With r2SCAN meta-GGA, we obtain for triclinic V3Mg2N5 (P-1, No. 2) a volume of 9.2 Å³ per atom.
With r2SCAN meta-GGA, we obtain for Ti4Ni4Si7 (I4/mmm) an energy of formation of -0.72 eV per atom.
With HSE06 hybrid DFT, we obtain for cubic LuTl2LiF6 (Fm-3m, No. 225) a volume of 15.8 Å³ per atom.
In experiments on PdFeCsF6 (cubic, Fd-3m), the density is 4.51 g/cm³ (X-ray). Calculations on cubic PdFeCsF6 (F-43m, No. 216) with r2SCAN+U yield a density of 4.70 g/cm³ and an energy above competing phases of 63 meV/atom.
Calculations on monoclinic FeCuF6 (P2/c, No. 13) with DFT (PBE) yield an energy of formation of -1.81 eV per atom.
Calculations on cubic BeRu (Pm-3m, No. 221) with r2SCAN meta-GGA yield an energy of formation of -0.16 eV per atom.
With r2SCAN meta-GGA, we obtain for monoclinic Na3AuC2O6 (C2/m, No. 12) a density of 3.90 g/cm³ and a cohesive energy of 4.77 eV/atom.
With HSE06 hybrid DFT, we obtain for trigonal Mg2CaF6 (P-31m, No. 162) a net moment of 0.00 μB per atom.
Measurements on CoCsO2 (Cmce) find an ordered moment of 2.628 μB (for Co, 300 K, neutron powder diffraction). With r2SCAN+U, we obtain for tetragonal CoCsO2 (I41/amd, No. 141) a largest atomic moment of 2.70 μB, a magnetisation of 0.00 T and a lead of parallel spins over the best other order of -381 meV per magnetic atom.
Calculations on orthorhombic ZnPt3BaSi4 (Cmcm, No. 63) with DFT (PBEsol) yield a density of 9.41 g/cm³ and a states at Fermi level of 0.29 per eV per atom.
With r2SCAN+U, we obtain for MgMnV2O6 (P1) a largest atomic moment of 4.05 μB, a magnetisation of 0.79 T and a lead of parallel spins over the best other order of 5 meV per magnetic atom.
With r2SCAN meta-GGA, we obtain for orthorhombic lithium hexafluoroplumbate (Li2PbF6) (Fddd, No. 70) a volume of 13.0 Å³ per atom.
Calculations on tetragonal CdSrSiS4 (I-4, No. 82) with HSE06 hybrid DFT yield a calculated least direct gap of 3.41 eV.
With r2SCAN meta-GGA, we obtain for Rh2VGe (Fm-3m) a volume of 13.9 Å³ per atom.
With r2SCAN meta-GGA, we obtain for orthorhombic Pt3Mn2TiSb3 (C222, No. 21) a volume of 20.1 Å³ per atom.
In experiments on LuAgTe2 (P3m1), the density is 8.06 g/cm³ (trigonal, CuScS2 type, X-ray). With r2SCAN+rVV10, we obtain for LuAgTe2 (P3m1) a density of 7.31 g/cm³, an energy above competing phases of 39 meV/atom and a cohesive energy of 4.13 eV/atom.